| Compound | Symmetry | System | Method | Remark | Result | observed |
|---|---|---|---|---|---|---|
| B1 O2 Rb1 | R-3c, #167 | - | BEEF-vdW | - | enthalpy of formation -2.30 eV atom⁻¹ | formation enthalpy = -232 kcal/mol (298 K) |
| Ag2 K1 S3 Sb1 | P-1, #2 | r2SCAN-optimized structure | G0W0@r²SCAN | - | calculated band-gap energy 2.80 eV | - |
| Cs2 Mg1 Se8 Sn3 | P2_12_12_1, #19 | - | r²SCAN+rVV10 | - | calculated lowest direct bandgap 1.65 eV | band gap = 1.92 eV (orthorhombic) |
| Ag1 Ga1 Te2 | I-42d, #122 | - | r²SCAN+rVV10 | - | lattice parameter a 6.327 Å; unit-cell parameter c 12.050 Å | a = 6.301, c = 11.96 Å (chalcopyrite, 298 K) |
| Li2 Mo2 O11 Se2 | Pmn2_1, #31 | r2SCAN-optimized structure | G0W0@r²SCAN, plus r²SCAN's shift by spin-orbit coupling | - | calculated band-gap energy 4.67 eV | - |
| α-Ti3SiC2 | - | - | r²SCAN+D3 | - | mean atomic volume 11.8 Å³/atom | volume = 12.06 Å³/atom (diffraction) |
| defect chalcopyrite CdGa2S4 | - | - | RPBE | - | mean atomic volume 24.8 Å³/atom | volume = 22.37 Å³/atom (diffraction) |
| Ca1 O6 Ta2 | Pnma, #62 | - | r²SCAN+D4 | - | enthalpy of formation -3.33 eV atom⁻¹ | - |
| CdI2-type TiCl2 | P-3m1 | - | PBE0 | in its own antiferromagnetic order | magnetization M 0.00 μB/atom | - |
| thenardite-type Cd2SiO4 | - | - | optB86b-vdW | - | lattice parameter a 6.035 Å; unit-cell edge length b 9.841 Å; unit-cell parameter c 11.912 Å | a = 6.011 Å (single crystal, single-crystal X-ray diffraction, on the paper's own axes) |
| KBO2 | R-3c | - | revTPSS | - | mean atomic volume 14.7 Å³/atom | volume = 14.37 Å³/atom (diffraction) |
| CuInTe2 | I-42d | - | LAK | - | B0 43 GPa | bulk modulus = 45 GPa (at room temperature) |
| cubic ThO2 | - | - | LAK | - | elastic stiffness constant C33 358 GPa; elastic stiffness constant C44 67.9 GPa; elastic stiffness constant C66 67.9 GPa | C44 = 79.7 GPa (fluorite, single crystal) |
| Ge3 Ni1 Y1 | Cmmm, #65 | - | r²SCAN+D3 | - | mean atomic volume 17.6 Å³/atom | - |
| A15 V3Sn | Pm-3n, #223 | - | PBE0 | - | mean atomic volume 16.5 Å³/atom | volume = 14.99 Å³/atom (diffraction) |
| PrAlO3 | R-3c | - | vdW-DF2 | - | mean atomic volume 11.5 Å³/atom | volume = 10.78 Å³/atom (diffraction) |
| Mg3 N4 Si1 Sr1 | I4_1/a, #88 | - | DFT (r2SCAN) | - | mean atomic volume 12.6 Å³/atom | volume = 12.40 Å³/atom (293 K, diffraction) |
| Co3 V1 | P6_3/mmc, #194 | - | HSEsol | - | enthalpy of formation 0.03 eV atom⁻¹ | - |
| Ga1 K1 Se4 Sn1 | I222, #23 | - | DFT-PBEsol | - | enthalpy of formation -0.67 eV atom⁻¹ | - |
| NaNO2 | Imm2 | - | DFT (r2SCAN) | the highest of several in any direction | ωLO(Γ) 1385 1/cm | - |
| chalcopyrite MgSiP2 | - | r2SCAN-optimized structure | hybrid DFT (HSE06) | - | calculated band-gap energy 2.01 eV | band gap = 2.2 eV |
| SrGe2 | P-3m1 | - | BLYP | - | enthalpy of formation -0.51 eV atom⁻¹ | - |
| CsCu2I3 | Cmcm | - | DFT-PBEsol | - | mean atomic volume 33.5 Å³/atom | volume = 34.94 Å³/atom (diffraction) |
| B2 Co3 Lu1 | P6/mmm, #191 | - | vdW-DF2 | - | mean atomic volume 11.3 Å³/atom | volume = 10.77 Å³/atom (diffraction) |